DFT results

formula & symmetry & case & method & remark & result & expt. \\
\hline
RuCu4Al5 & P4/mmm & - & HSE12 & - & density of states within about 0.2 eV of the Fermi level 0.171 states/eV per atom & - \\
FeCuN & P4/nmm & external pressure of 12 GPa & LDA & - & density of states within about 0.2 eV of the Fermi level 1.060 states/eV per atom; spin polarisation near the Fermi level -45.44 %; largest spin moment on one atom 1.716 μB & - \\
LaNiP & I4_1md & - & LDA (VWN) & - & density of states within about 0.2 eV of the Fermi level 0.516 states/eV per atom & - \\
ZrW2Mo2C5 & P3m1 & in the TaW2Mo2C5 lattice & HSE06 & - & density of states within about 0.2 eV of the Fermi level 0.279 states/eV per atom & - \\
ZrRh2Li & P4/mmm & - & PBEsol & - & density of states within about 0.2 eV of the Fermi level 0.455 states/eV per atom; mean Fermi velocity 5.024 10⁵ m/s & - \\
Co2NbSi2 & I4/mmm & on the lattice of Co2HfSi2 & r2SCAN & - & density of states within about 0.2 eV of the Fermi level 0.548 states/eV per atom & - \\
ordered ZrS0.5Se0.5Te & P3m1 & biaxially strained by -1% in the (0001) plane & LDA & - & density of states within about 0.2 eV of the Fermi level 0.278 states/eV per atom; energy relative to the unstrained cell 1.859 meV/atom; mean in-plane stress, positive in tension -1.072 GPa & - \\
IrCuZnSn & I-4m2 & - & r2SCAN & - & density of states within about 0.2 eV of the Fermi level 0.372 states/eV per atom; mean Fermi velocity 4.934 10⁵ m/s & - \\
LaZn3In & I4mm & - & PBEsol+SOC & - & density of states within about 0.2 eV of the Fermi level 0.420 states/eV per atom & - \\
VHfS3Se & P3m1 & - & MGGAC & - & density of states within about 0.2 eV of the Fermi level 0.227 states/eV per atom; spin polarisation near the Fermi level 88.98 %; largest spin moment on one atom 1.405 μB & - \\
rock-salt gallium telluride & - & - & PBEsol & - & density of states within about 0.2 eV of the Fermi level 0.386 states/eV per atom; mean Fermi velocity 11.79 10⁵ m/s & - \\
Pb2Fe2OS2F2 & I4/mmm & biaxially strained by -1% in the (001) plane & r2SCAN+rVV10 & doubtful: the run may have ended in a false, metastable or unconverged electronic or spin state & density of states within about 0.2 eV of the Fermi level 0.223 states/eV per atom; spin polarisation near the Fermi level -99.41 % & - \\
ZrTiMoPd & F-43m & in the ZrTiMoCu lattice & r2SCAN & - & density of states within about 0.2 eV of the Fermi level 0.436 states/eV per atom; mean Fermi velocity 3.914 10⁵ m/s; Drude plasma energy (mean over directions) 3.511 eV; resistivity times mean free path, ρλ (mean over directions) 17.96 10⁻¹⁶ Ω m² & - \\
alpha-titanium & - & - & r2SCAN & - & density of states within about 0.2 eV of the Fermi level 0.932 states/eV per atom; mean Fermi velocity 3.113 10⁵ m/s; Drude plasma energy (mean over directions) 3.902 eV; Drude plasma energy (in the basal plane) 3.846 eV; Drude plasma energy (along c) 4.011 eV; resistivity times mean free path, ρλ (mean over directions) 12.11 10⁻¹⁶ Ω m² & plasma energy 2.52 eV (Drude fit by eye to infrared optical constants) \\
MgIr3 & Imm2 & biaxially strained by -0.75% in the (001) plane & WC & - & density of states within about 0.2 eV of the Fermi level 0.468 states/eV per atom; mean Fermi velocity 5.568 10⁵ m/s & - \\
WRh2Al & P4/mmm & - & PBEsol & - & density of states within about 0.2 eV of the Fermi level 0.304 states/eV per atom; mean Fermi velocity 6.095 10⁵ m/s; shear modulus (Hill average) 148.8 GPa; Young's modulus (Hill average) 375.4 GPa; elastic constant C11 505.9 GPa; elastic constant C12 109.8 GPa & - \\
ZrTiBSe & R3m & - & r2SCAN & - & density of states within about 0.2 eV of the Fermi level 0.463 states/eV per atom; mean Fermi velocity 3.726 10⁵ m/s; Drude plasma energy (mean over directions) 3.435 eV; Drude plasma energy (in the basal plane) 3.964 eV; Drude plasma energy (along c) 1.993 eV; resistivity times mean free path, ρλ (mean over directions) 16.61 10⁻¹⁶ Ω m² & - \\
LuCuNO & P4/mmm & - & vdW-DF2 & - & density of states within about 0.2 eV of the Fermi level 0.492 states/eV per atom; mean Fermi velocity 3.650 10⁵ m/s & - \\
V5Ru & Cmmm & - & optPBE-vdW & - & density of states within about 0.2 eV of the Fermi level 1.009 states/eV per atom & - \\
CGe5 & P3m1 & - & LDA & - & density of states within about 0.2 eV of the Fermi level 0.088 states/eV per atom & - \\
AgCu5 & P4/mmm & +1.5% uniaxial strain parallel to [110] & WC & - & density of states within about 0.2 eV of the Fermi level 0.299 states/eV per atom; energy relative to the unstrained cell -0.100 meV/atom; uniaxial stress, positive in tension -0.244 GPa & - \\
Y2Co2RhSi & C2/m & - & HSE06 & - & density of states within about 0.2 eV of the Fermi level 0.502 states/eV per atom & - \\
In2GaP2Sb & P3m1 & - & PBEsol & - & density of states within about 0.2 eV of the Fermi level 0.107 states/eV per atom; shear modulus (Hill average) 26.94 GPa; Young's modulus (Hill average) 69.97 GPa; elastic constant C11 93.37 GPa; elastic constant C12 40.75 GPa; elastic constant C13 34.10 GPa & - \\
ruthenium aluminide & P4_2/mmc & - & r2SCAN & - & density of states within about 0.2 eV of the Fermi level 1.021 states/eV per atom & - \\
TaNbSn & I4mm & - & AM05 & - & density of states within about 0.2 eV of the Fermi level 0.485 states/eV per atom; mean Fermi velocity 4.533 10⁵ m/s & - \\
PdNiAuIn & Pmmm & biaxially strained by -2% in the (001) plane & HSE06 & - & density of states within about 0.2 eV of the Fermi level 0.180 states/eV per atom; energy relative to the unstrained cell 8.622 meV/atom; mean in-plane stress, positive in tension -4.766 GPa & - \\
TaNbWMo & P4mm & - & HSE06 & - & density of states within about 0.2 eV of the Fermi level 0.592 states/eV per atom; mean Fermi velocity 7.372 10⁵ m/s; shear modulus (Hill average) 65.30 GPa; Young's modulus (Hill average) 180.2 GPa; elastic constant C11 395.4 GPa; elastic constant C12 178.3 GPa & TaNbWMo (alloy, Im-3m): Young's modulus 220 GPa (296 K, static compression test) \\
niobium disilicide & Cmcm & - & r2SCAN & - & density of states within about 0.2 eV of the Fermi level 0.379 states/eV per atom & - \\
AuAsTe & Cm & - & MS2 & - & density of states within about 0.2 eV of the Fermi level 0.332 states/eV per atom & - \\
TiIrRhPt & Pmmm & -3% uniaxial strain parallel to [100] & LDA & - & density of states within about 0.2 eV of the Fermi level 0.478 states/eV per atom; mean Fermi velocity 5.469 10⁵ m/s & - \\
LaNi3Cu2 & Cmmm & - & r2SCAN & - & density of states within about 0.2 eV of the Fermi level 0.558 states/eV per atom; Drude plasma energy (mean over directions) 3.885 eV; resistivity times mean free path, ρλ (mean over directions) 14.38 10⁻¹⁶ Ω m² & - \\
Cu3In & Pm-3m & - & LDA & - & density of states within about 0.2 eV of the Fermi level 0.273 states/eV per atom; mean Fermi velocity 11.93 10⁵ m/s & - \\